Simulation summary

formula, symmetry, case, functional, remark, result, measured
AlAuPtSc, F4̄3m, -, PBEsol, -, density of states within about 0.2 eV of the Fermi level 0.461 states/eV per atom; mean Fermi velocity 7.192 10⁵ m/s; shear modulus (Hill average) 15.58 GPa; Young's modulus (Hill average) 45.19 GPa; elastic constant C11 172.6 GPa; elastic constant C12 140.8 GPa, -
S₃Te₅Ti₂W₂, P3m1, -, HSE06, doubtful: it includes the strain energy of another functional's geometry, formation energy -0.61 eV per atom, -
MgSSc₃, Cmcm, -, SevenNet-l3i5 (machine-learned potential), -, shear modulus (Hill average) 25.71 GPa; Young's modulus (Hill average) 69.48 GPa; Poisson's ratio (Hill average) 0.351; longitudinal speed of sound in a polycrystal 6.179 km/s; transverse speed of sound in a polycrystal 2.958 km/s; elastic Debye temperature 355.5 K, -
ordered RhAl₀.₆₂₅Ga₀.₃₇₅, P1, "ordering with P1 symmetry, 50% of pairs unlike", PBEsol, -, volume 13.7 Å³ per atom, -
BiSb3SeTe5, -, sheet, r2SCAN, doubtful, electron affinity 4.26 eV, -
NiPt₂Si₃Zr₃, P3m1, -, r2SCAN, -, bulk modulus 162 GPa, -
ordered Cd₀.₅Zn₀.₅Te, Pna2₁, -1.2% uniaxial strain parallel to [001], BLYP+D3(BJ), -, electron effective mass 0.07 electron masses, -
Mg₂Mn₂S₃Se, R3m, -, PBEsol, not the ground state, largest spin moment on one atom 4.286 μB, -
CuPbSe₃Sn, P2₁/m, at the lattice parameters of BaSnCuSe₃, LDA, -, density of states within about 0.4 eV of the Fermi level 0.443 states/eV per atom, -
AsIn₃PSb, Pm, (001) in-plane biaxial strain of -2%, r2SCAN, -, volume 28.8 Å³ per atom, -
Bi₃InS₆, R3̄m, "ordering with R3̄m symmetry, 0% of pairs unlike", HSE06+D3(BJ), doubtful: it includes the strain energy of another functional's geometry, energy relative to the R3m order 14.27 meV/atom, -
F₃O₃Rb₃Te, R3, -, HSE06+BSE, -, binding energy of the lowest direct exciton 2.725 eV; energy of the lowest bright exciton 2.854 eV, -
C₆H₁₈Cl₄P₂Si, P2₁/c, 1 GPa, PET-OMAD-S+D3(BJ) (machine-learned potential), -, volume 9.7 Å³ per atom, "C6H18Cl4P2Si (P21/c) at ambient pressure: volume = 11.17 Å³/atom (120 K, diffraction)"
BrClGe, C2/m, 6 GPa, GAM, -, hole mass (harmonic mean over directions) 0.808 m_e, -
Co₅W, Cmmm, (001) in-plane biaxial strain of +1.2%, EAM (force field), doubtful: it relaxed to a cell whose proportions differ from the given one's by over 8%, volume 12.0 Å³ per atom, -
Co₄Ta, I4/m, -, SOGGA11, doubtful: it relaxed to a cell whose proportions differ from the given one's by over 8%, formation energy -0.09 eV per atom, -
naphthalene (C₁₀H₈), -, 1 GPa, r2SCAN+D3(BJ), -, lattice constant a 7.537 Å; lattice constant b 5.749 Å; lattice constant c 7.736 Å; density 1.384 g/cm³; mean distance to the nearest neighbour 1.119 Å; shortest distance from H to its first shell of neighbours 1.081 Å, "C10H8 (P21/c): a = 8.147, b = 6.003, c = 8.293 Å (single crystal, 295 K, synchrotron single-crystal X-ray diffraction, on the paper's own axes)"
ordered Zr₀.₇₅Ti₀.₂₅Sb, P3m1, -, PBEsol, -, elastic constant C33 149.3 GPa; elastic constant C44 99.23 GPa; Poisson's ratio (Hill average) 0.295; longitudinal speed of sound in a polycrystal 4.795 km/s; transverse speed of sound in a polycrystal 2.587 km/s; elastic Debye temperature 300.9 K, -
LiRhSe₂, R3̄m, -, LDA, -, formation energy -0.70 eV per atom, -
Ca₂Cu₂O₂S₂Zn, I4/mmm, -, PBEsol, -, computed smallest direct gap 1.297 eV, -
N₃Pt₂Sb, P2₁, -, PBEsol, -, computed band gap 0.00 eV, -
AsBaBrCa, R3̄m, -, SevenNet-0 (machine-learned potential), -, elastic constant C44 16.28 GPa; Poisson's ratio (Hill average) 0.308; longitudinal speed of sound in a polycrystal 3.307 km/s; transverse speed of sound in a polycrystal 1.742 km/s; elastic Debye temperature 176.1 K, -
Sn2Pb3Si3, Amm2, -, r2SCAN, -, density 6.270 g/cm³; mean distance to the nearest neighbour 2.681 Å; lattice constant a 4.377 Å; lattice constant b 8.950 Å; lattice constant c 12.76 Å; mean distance from the Pb site to its 4 nearest neighbours 2.805 Å, -
Cu₃Ni₃Sn₂, Pmmm, -, r2SCAN, -, density of states within about 0.2 eV of the Fermi level 0.514 states/eV per atom; shear modulus (Hill average) 46.71 GPa; Young's modulus (Hill average) 127.6 GPa; Poisson's ratio (Hill average) 0.365; longitudinal speed of sound in a polycrystal 4.811 km/s; transverse speed of sound in a polycrystal 2.216 km/s, -
Ta2WGe2, P4/mbm, -, optB88-vdW, -, formation energy -0.01 eV per atom, -
Ba3TaS6, C2/m, -, MACE-MPA-0 (machine-learned potential), -, shear modulus (Hill average) 11.31 GPa; Young's modulus (Hill average) 31.16 GPa; Poisson's ratio (Hill average) 0.377; longitudinal speed of sound in a polycrystal 3.663 km/s; transverse speed of sound in a polycrystal 1.626 km/s; elastic Debye temperature 174.9 K, -
sulfur dioxide (SO₂), Aea2, +0.8% uniaxial strain parallel to [100], r2SCAN+D3(BJ), -, "median energy of the optical transitions 9.460 eV; energy relative to the unstrained cell -0.017 meV/atom; uniaxial stress, positive in tension 0.135 GPa", -
Sr2Ca2SbBiO, I4mm, -, PBEsol, -, electron effective mass 0.16 electron masses, -
LaNbO4, I41/amd, -, EV93, -, computed smallest direct gap 4.584 eV, "LaNbO4 (monoclinic fergusonite, C2/c): band gap = 4.35 eV (powder, UV-vis diffuse reflectance)"
C₆H₄N₂O₄, P2₁/c, 1.5 GPa, r2SCAN+D4, doubtful, hole mass (harmonic mean over directions) 4.163 m_e, -
ordered GaTe₀.₅Se₀.₅, P6₃mc, (0001) in-plane biaxial strain of -1.6%, rev-vdW-DF2, -, lowest optical phonon at the zone centre (negative if imaginary) 13.64 cm⁻¹, -
Co₆Pt₅Ti, Cmmm, -, r2SCAN, doubtful, formation energy -0.24 eV per atom, -